According to HSE, C24H56BiI9N4 (P-1) (remark: doubtful: the cell may not be fully relaxed) has an atomic volume of 13.9 A^3/atom. Measurements on it find a volume of 12.49 Å³/atom (290 K, diffraction).
According to HSE, ilmenite-type MgGeO3 (R-3) has a lattice parameter a of 4.936 Å, a unit-cell parameter c of 13.74 Å, a calculated density of 4.981 g/cm3, a ⟨d_NN⟩ of 1.891 Å, a shortest bond length from Ge to its first coordination sphere of 1.859 Å and a maximum first-shell bond length around germanium of 1.945 Å. In the lab, it shows a = 4.94, c = 13.76 Å (hexagonal, single crystal) and a density of 4.97 g/cm³ (ilmenite).
According to TPSSh, BTe3O3F15 (P6_3/m) has a calculated minimum direct energy gap of 5.808 eV.
According to LDA, CO2 (Pnma) (at 4 GPa) has an atomic volume of 10.4 A^3/atom. In experiments on CO2 (Pa-3) at ambient pressure, the volume is 14.82 Å³/atom (150 K, diffraction).